{"compound": "Ag2GeTe3", "space_group": "Cmc2_1, #36", "system": "-3% biaxial strain parallel to (100)", "method": "HSE06 hybrid DFT", "length of lattice vector a [Å]": 13.79, "b [Å]": 7.526, "c lattice constant [Å]": 7.070, "crystal density [g/cm^3]": 6.076, "mean nearest-neighbour (NN) spacing [Å]": 2.631, "minimum first-shell coordination distance d_min of Te [Å]": 2.554}
{"compound": "MoRu5", "space_group": "Cmmm, #65", "system": "external pressure of 3 GPa", "method": "r2SCAN meta-GGA", "length of lattice vector a [Å]": 3.800, "b [Å]": 11.48, "c lattice constant [Å]": 3.798, "crystal density [g/cm^3]": 12.05, "mean nearest-neighbour (NN) spacing [Å]": 2.668, "minimum first-shell coordination distance d_min of Ru [Å]": 2.656}
{"compound": "Cu3Sn", "space_group": "P63/mmc", "system": "+2.4% biaxial strain in the (11-20) plane", "method": "r2SCAN meta-GGA", "length of lattice vector a [Å]": 5.603, "c lattice constant [Å]": 4.344, "crystal density [g/cm^3]": 8.940, "mean nearest-neighbour (NN) spacing [Å]": 2.600, "minimum first-shell coordination distance d_min of Cu [Å]": 2.563, "maximum first-shell Cu–neighbour separation r_max [Å]": 3.026, "expt.": "unstrained Cu3Sn (phase not stated): density = 8.9 g/cm³ (298 K)"}
{"compound": "C12H12N2Te2", "space_group": "P-1, #2", "system": "external pressure of 3 GPa", "method": "HSE06+D3", "length of lattice vector a [Å]": 6.446, "b [Å]": 7.108, "c lattice constant [Å]": 7.340, "crystal density [g/cm^3]": 2.658, "mean nearest-neighbour (NN) spacing [Å]": 1.213, "minimum first-shell coordination distance d_min of Te [Å]": 2.101}
{"compound": "SeV", "space_group": "P6_3/mmc, #194", "method": "r2SCAN meta-GGA", "remark": "not the ground state", "length of lattice vector a [Å]": 3.789, "c lattice constant [Å]": 6.199, "crystal density [g/cm^3]": 5.598, "mean nearest-neighbour (NN) spacing [Å]": 2.681, "minimum first-shell coordination distance d_min of V [Å]": 2.681, "maximum first-shell V–neighbour separation r_max [Å]": 3.099, "expt.": "a = 3.58, c = 5.977 Å (NiAs type)"}
{"compound": "alpha-tetrathiafulvalene (C6H4S4)", "space_group": "P21/c", "system": "+1% biaxial strain in the (001) plane", "method": "r²SCAN+D3(BJ)", "length of lattice vector a [Å]": 7.329, "b [Å]": 3.933, "c lattice constant [Å]": 13.58, "crystal density [g/cm^3]": 1.766, "mean nearest-neighbour (NN) spacing [Å]": 1.307, "minimum first-shell coordination distance d_min of H [Å]": 1.080, "expt.": "C6H4S4 (P21/c): a = 7.364, b = 4.023, c = 13.922 Å (295 K, X-ray diffraction, on the paper's own axes)"}
{"compound": "CdSiAs2", "space_group": "Fdd2", "method": "GGA-PBEsol", "length of lattice vector a [Å]": 8.322, "b [Å]": 8.322, "c lattice constant [Å]": 10.98, "crystal density [g/cm^3]": 5.074, "mean nearest-neighbour (NN) spacing [Å]": 2.434, "expt.": "CdSiAs2 (chalcopyrite, I-42d): density = 5.117 g/cm³ (X-ray)"}
{"compound": "MoRh", "space_group": "P4/mmm", "method": "r2SCAN meta-GGA", "length of lattice vector a [Å]": 2.728, "c lattice constant [Å]": 3.893, "crystal density [g/cm^3]": 11.40, "mean nearest-neighbour (NN) spacing [Å]": 2.728, "minimum first-shell coordination distance d_min of Rh [Å]": 2.728, "maximum first-shell Rh–neighbour separation r_max [Å]": 2.740}
{"compound": "B3InN4", "space_group": "Amm2, #38", "method": "r2SCAN meta-GGA", "length of lattice vector a [Å]": 2.643, "b [Å]": 7.093, "c lattice constant [Å]": 8.374, "crystal density [g/cm^3]": 4.300, "mean nearest-neighbour (NN) spacing [Å]": 1.529}
{"compound": "lonsdaleite Si", "system": "-3.6% biaxial strain parallel to (11-20)", "method": "r2SCAN meta-GGA", "length of lattice vector a [Å]": 3.749, "c lattice constant [Å]": 6.113, "crystal density [g/cm^3]": 2.439, "mean nearest-neighbour (NN) spacing [Å]": 2.300, "minimum first-shell coordination distance d_min of Si [Å]": 2.300, "maximum first-shell Si–neighbour separation r_max [Å]": 2.330, "expt.": "unstrained Si (Fd-3m): density = 2329 kg/m³, or 2.329 g/cm³ (293 K); unstrained Si (δ-Si, α-La type, P63/mmc): a = 3.8, c = 6.28 Å (decompressed from β-Si)"}
{"compound": "HfZr2TiO8", "space_group": "I4/mmm", "method": "r2SCAN meta-GGA", "length of lattice vector a [Å]": 5.010, "c lattice constant [Å]": 10.03, "crystal density [g/cm^3]": 7.084, "mean nearest-neighbour (NN) spacing [Å]": 2.144}
{"compound": "As3GaIn4Sb2", "space_group": "Imm2, #44", "method": "r2SCAN meta-GGA", "length of lattice vector a [Å]": 3.974, "b [Å]": 5.839, "c lattice constant [Å]": 20.98, "crystal density [g/cm^3]": 6.805, "mean nearest-neighbour (NN) spacing [Å]": 2.793, "minimum first-shell coordination distance d_min of As [Å]": 2.635}